Computed values

Co3 Se6 V1 (R-3, #148); DFT (PBEsol); computed band gap 0.00 eV
Fe1 Ge2 Lu1 (Cmcm, #63); DFT (PBEsol); volume 16.9 Å³ per atom
Nb3 Ta5 (P4/mmm, #123), +0.75% biaxial strain in the (001) plane; DFT (r2SCAN); volume 18.2 Å³ per atom
Fe4 Mo1 Ti6 W1 (I4/mmm, #139); SCAN; density of states within about 0.4 eV of the Fermi level 0.611 states/eV per atom
Co1 Ge1 Sn2 Sr1 (I4mm, #107); DFT (r2SCAN); formation energy -0.33 eV per atom
Lu2 Se3 (R-3, #148), on the lattice of Sc2Se3; DFT (PBEsol); hole mass (harmonic mean over directions) 0.277 m_e
Ag1 F1 Pb1 Se1 (P4/nmm, #129); hybrid DFT (HSE06); computed smallest direct gap 2.401 eV
Br6 Cs2 K1 V1 (Fm-3m, #225); MACE-MPA-0 (machine-learned potential); bulk modulus 13 GPa
Co4N (Pm-3m); SCAN; magnetic moment 1.32 μB per atom
zinc-blende CdS (F-43m), +0.75% shear strain between [110] and [001]; TASK; hole mass (harmonic mean over directions) 0.440 m_e; vs observed: unstrained CdS (wurtzite, zincblende): hole mass 0.8 m_e (300 K)
Br1 I1 Li2 (P4/mmm, #123); PBEsol+D3 (remark: doubtful); electron effective mass 0.32 electron masses
Al1 Ga1 P2 (P3m1, #156), +2% biaxial strain in the (0001) plane, other dimensions held; DFT (PBEsol) (remark: doubtful); static dielectric constant 12.0
Cd1 In2 Se4 (P-42m, #111), on the lattice of MgIn2Se4; PET-OMat-S (machine-learned potential); elastic constant C44 19.55 GPa; Poisson's ratio (Hill average) 0.301; longitudinal speed of sound in a polycrystal 3.117 km/s; transverse speed of sound in a polycrystal 1.663 km/s; elastic Debye temperature 178.9 K
Co1 Cu1 In2 Ni2 (P3m1, #156), +1.5% biaxial strain in the (0001) plane; TM; density of states within about 0.2 eV of the Fermi level 0.548 states/eV per atom; spin polarisation near the Fermi level -16.28 %; largest spin moment on one atom 1.158 μB
Ca2 O6 Ru1 Sc1 (C2/m, #12); DFT (PBEsol); density of states within about 0.2 eV of the Fermi level 0.157 states/eV per atom; spin polarisation near the Fermi level 39.91 %
Mo1 Si2 (Pnma, #62); hybrid DFT (HSE06) (remark: doubtful: it includes the strain energy of another functional's geometry); formation energy -0.53 eV per atom; vs observed: Mo1 Si2 (I4/mmm): formation enthalpy -137 kJ/mol, or -0.474 eV per atom (give or take 0.016, at 298 K, by combustion calorimetry)